Calculated properties

Compound  Symmetry  Case  Method  Result  measured
NaCl-type indium phosphide  -  [111] axis strained uniaxially by -0.75%  r²SCAN  lattice constant a 5.490 angstrom; density ρ 5.853 g/cm3; average nearest-neighbor distance 2.745 angstrom; distance from indium to the closest atom in its first coordination shell 2.745 angstrom; longest center-to-vertex distance in the In coordination polyhedron 2.745 angstrom; mean lateral strain ε_lat 0.224 %  unstrained InP (F-43m): density 4.787 g/cm³ (300 K)
Pb₃ZnSTe₃  Amm2, no. 38  -  HSE  lattice constant a 4.437 angstrom; lattice constant b 11.86 angstrom; length of lattice vector c 9.869 angstrom; density ρ 7.045 g/cm3; average nearest-neighbor distance 2.753 angstrom; mean nearest-neighbour (NN) separation for tellurium 2.722 angstrom  -
BaScGeF  P4/nmm, no. 129  biaxial ε∥ = +2%, (110) plane  r²SCAN  lattice constant a 4.688 angstrom; length of lattice vector c 9.486 angstrom; density ρ 4.366 g/cm3; average nearest-neighbor distance 2.718 angstrom; distance from fluorine to the closest atom in its first coordination shell 2.707 angstrom; longest center-to-vertex distance in the F coordination polyhedron 2.707 angstrom  -
Na₂Cu₂ZrTe₄  C2/m, no. 12  -  r²SCAN  lattice constant a 15.31 angstrom; lattice constant b 4.120 angstrom; length of lattice vector c 8.017 angstrom; density ρ 5.532 g/cm3; average nearest-neighbor distance 2.780 angstrom; β angle of the conventional unit cell 113.1 degrees  -
MgC₂ (magnesium acetylide)  P4₂/mnm, no. 136  biaxial ε∥ = -0.8%, (110) plane  r²SCAN  lattice constant a 3.925 angstrom; length of lattice vector c 4.895 angstrom; density ρ 2.129 g/cm3; average nearest-neighbor distance 1.547 angstrom; distance from carbon to the closest atom in its first coordination shell 1.243 angstrom; longest center-to-vertex distance in the C coordination polyhedron 1.245 angstrom  unstrained MgC2 (P42/mnm): a = 3.934, c = 5.021 Å (powder, diffraction); unstrained MgC2 (tetragonal, P42/mnm): density 2.07 g/cm³
La2TiNbGe2  P-4m2  +1% biaxial strain in the (001) plane  r²SCAN  lattice constant a 4.146 angstrom; length of lattice vector c 8.361 angstrom; density ρ 6.516 g/cm3; average nearest-neighbor distance 2.874 angstrom; distance from niobium to the closest atom in its first coordination shell 2.757 angstrom; longest center-to-vertex distance in the Nb coordination polyhedron 2.932 angstrom  -
In2AlAs2Sb  I-4m2  at 4.5 GPa  r²SCAN  lattice constant a 4.231 angstrom; length of lattice vector c 17.84 angstrom; density ρ 5.493 g/cm3; average nearest-neighbor distance 2.546 angstrom; distance from arsenic to the closest atom in its first coordination shell 2.452 angstrom; longest center-to-vertex distance in the As coordination polyhedron 2.599 angstrom  -
Ni3In  P63/mmc  +3% biaxial strain in the (11-20) plane  r²SCAN  lattice constant a 5.376 angstrom; length of lattice vector c 4.310 angstrom; density ρ 9.212 g/cm3; average nearest-neighbor distance 2.507 angstrom; distance from nickel to the closest atom in its first coordination shell 2.481 angstrom; longest center-to-vertex distance in the Ni coordination polyhedron 2.896 angstrom  unstrained Ni3In (P63/mmc): a = 5.332, c = 4.234 Å